We ran PBEsol on Sr₂FeCuO₄ [C2/m] (at 4.5 GPa) and found that its average volume per atom is 13.8 A^3/atom.
When Hg₂CdSeTe₂ [P3m1] is calculated with PET-MAD-S 1.6 (machine-learned potential), the average volume per atom is 33.4 A^3/atom.
When MgLaAu2Zn2 [C2/m] is calculated with SevenNet-l3i5 (machine-learned potential), the average volume per atom is 21.1 A^3/atom.
When Li₃NbS₂Se₂ [Cc] (Cc order with 67% unlike pairs) is calculated with PBEsol, the average volume per atom is 28.7 A^3/atom.
We ran TM on MgInSnSb [P4mm] and found that its average volume per atom is 24.4 A^3/atom.
We ran PBEsol on NpCo₂Si₂ [I4/mmm] and found that its average volume per atom is 14.0 A^3/atom.
We ran r2SCAN on La₄As₂SbBi [P2/m] (+2.4% uniaxial strain along [100]) and found that its average volume per atom is 33.1 A^3/atom.
When Hf₂V₃Rh [R3̄m] (+1% biaxial strain in the (0001) plane) is calculated with HSE06, the average volume per atom is 16.2 A^3/atom.
When BaPb4Se5 [Immm] is calculated with WC, the average volume per atom is 30.1 A^3/atom.
We ran vdW-DF-cx on RbCl₃ [R3̄m] and found that its average volume per atom is 42.5 A^3/atom.
We ran PBEsol on ErCoC [P4₂/mmc] and found that its average volume per atom is 14.3 A^3/atom.
We ran LDA on PdIn₅ [P4/mmm] (-0.75% uniaxial strain along [110]) and found that its average volume per atom is 23.9 A^3/atom.
When CuBiSeTe [R3̄m] is calculated with PET-OMat-S+D3(BJ) (machine-learned potential), the average volume per atom is 25.9 A^3/atom.
When Pb₃S₂Te [C2/m] (C2/m order) is calculated with optPBE-vdW, the average volume per atom is 30.2 A^3/atom.
When C5FeSe5 [C2/c] is calculated with r2SCAN+rVV10, the average volume per atom is 24.6 A^3/atom.
When Sc₂SbSe [R3̄m] is calculated with PBEsol, the average volume per atom is 22.0 A^3/atom.
When Hf₃Mo₂Se₉Te [P3m1] is calculated with rVV10, the average volume per atom is 24.4 A^3/atom.
We ran r2SCAN on MoPd₄ [I4/m] (+2% biaxial strain in the (001) plane) and found that its average volume per atom is 15.1 A^3/atom.
Experimentally, SrNbO3 (Pnma) at ambient pressure has a volume of 13.07 Å³/atom (diffraction). We ran r2SCAN on cubic perovskite SrNbO₃ (at 5 GPa) and found that its average volume per atom is 12.8 A^3/atom.
When BaLaFeRuO₆ [P4̄2c] is calculated with PBEsol (remark: doubtful), the average volume per atom is 12.1 A^3/atom.
We ran HISS on Fe₅Cd [Cmmm] (remark: doubtful) and found that its average volume per atom is 14.7 A^3/atom.
In experiments on TiO2 (P42/mnm), the volume is 10.41 Å³/atom (diffraction). We ran r2SCAN on TiO₂-II and found that its average volume per atom is 10.3 A^3/atom.
We ran r2SCAN on YLuN₂ [P3̄m1] (+2.4% biaxial strain in the (0001) plane) and found that its average volume per atom is 14.6 A^3/atom.
When C₁₈H₁₆Cl₂N₄O₂Te₂ [P1̄] is calculated with r2SCAN+D3(BJ), the average volume per atom is 11.8 A^3/atom.